Computed values

Pt<sub>3</sub>PdSiGe<sub>3</sub> in Pm, #6 / DFT (PBE) / formation energy: -0.49 eV per atom
Nb<sub>3</sub>N<sub>2</sub> in R-3m, #166, in the unit cell of Hf<sub>3</sub>N<sub>2</sub> / r2SCAN+rVV10 / density of states within about 0.2 eV of the Fermi level: 0.481 states/eV per atom
t-zirconium(IV) oxide, at p = 8 GPa / DFT (PBEsol) (remark: doubtful) / hole mass (harmonic mean over directions): 1.096 m_e
NbReS2Te2 in P-6m2 / vdW-DF-C09 / calculated band gap: 0.00 eV
InSb<sub>3</sub>SeTe<sub>5</sub> in Pm, #6 / PET-OMat-S+D3(BJ) (machine-learned potential) / formation energy: -0.19 eV per atom
zinc(II) fluoride in Fm-3m, #225 / DFT (PBE) (remark: doubtful: the cell is unstable against strain in DFT) / elastic constant C11: 248.2 GPa / elastic constant C12: 51.74 GPa / elastic constant C44: -5.04 GPa
Mg3ZnO4 in Cmmm, -2% biaxial strain in the (001) plane / DFT (PBEsol) (remark: without LO-TO splitting) / highest zone-center phonon: 579 cm⁻¹
ReW<sub>3</sub>Ta<sub>2</sub> in Cmm2, #35 / LAK / density of states within about 0.2 eV of the Fermi level: 0.446 states/eV per atom
TiNbRu2 in P4/mmm / DFT (PBE) / density of states within about 0.2 eV of the Fermi level: 0.817 states/eV per atom / mean Fermi velocity: 3.355 10⁵ m/s
α-quartz silicon(IV) oxide, +1% uniaxial deformation along [0001] / PBE0@PBE / calculated band gap: 8.27 eV; vs experiment: unstrained SiO2 (quartz, P3121): band gap = 9.0 eV (approximate)
CoPd in P-6m2 / DFT (PBEsol) / volume: 12.8 Å³ per atom
Sn<sub>4</sub>Ge<sub>3</sub>Si<sub>3</sub> in Imm2, #44, -1.5% uniaxial deformation along [001] / DFT (PBE) / calculated band gap: 0.00 eV
MnLiAs in P4/nmm, #129, +1% equibiaxial strain in (001), other strain components zero / DFT (PBEsol) / magnetic moment: 0.00 μB per atom
scheelite zirconium orthogermanate, +1.2% equibiaxial strain in (110) / PBE+rVV10L / calculated smallest direct gap: 4.035 eV
hexagonal zinc telluride in P6<sub>3</sub>mc, #186 / revPBE+D3 (remark: without LO-TO splitting) / highest zone-center phonon: 182 cm⁻¹; vs experiment: ZnTe (F-43m): highest zone-centre phonon = 176.8 cm⁻¹ (inelastic neutron scattering at room temperature)
GaB2N2P in P3m1, at 12 GPa / HSE06@PBE / calculated band gap: 1.41 eV
ZnGa2S4 in R3m / r2SCAN+D3(BJ) / density: 4.001 g/cm³ / mean distance to the nearest neighbour: 2.298 Å / lattice constant a: 3.668 Å / lattice constant c: 35.59 Å / shortest distance from Ga to another atom: 2.247 Å; vs experiment: ZnGa2S4 (defect chalcopyrite, I-4): density = 3.8 g/cm³ (structure uncertain)
tantalum monoarsenide in I4<sub>1</sub>md, #109 / DFT (PBE) (remark: without LO-TO splitting) / highest zone-center phonon: 250 cm⁻¹; vs experiment: highest zone-centre phonon = 260.9 cm⁻¹ (non-centrosymmetric body-centred tetragonal, single crystal, 300 K, polarized Raman scattering)
Y2PtZn in P4/mmm, +1% biaxial strain in the (001) plane / DFT (PBEsol) / lowest optical phonon at the zone centre (negative if imaginary): 82.58 cm⁻¹
TiHfCs<sub>4</sub>Cl<sub>12</sub> in R-3m, #166 / HSEsol / calculated smallest direct gap: 3.701 eV
YSiGeNbS8 in I-4m2 / HSE06 hybrid DFT / calculated band gap: 1.51 eV
inverse perovskite InSc<sub>3</sub>N / DFT (PBEsol) / lattice constant a: 4.416 Å / density: 5.083 g/cm³ / mean distance to the nearest neighbour: 2.391 Å / shortest distance from In to its first shell of neighbours: 3.123 Å / longest distance from In to its first shell of neighbours: 3.123 Å; vs experiment: a = 4.448 Å (cubic)
Ge<sub>5</sub>SiN<sub>8</sub> in I-4, #82, -1% equibiaxial strain in (001) / LAK (remark: doubtful) / hole mass (harmonic mean over directions): 1.493 m_e
Zr<sub>2</sub>CaSrO<sub>6</sub> in P4/mmm, #123 / rigid-ion Morse (force field) (remark: without LO-TO splitting) / highest zone-center phonon: 920 cm⁻¹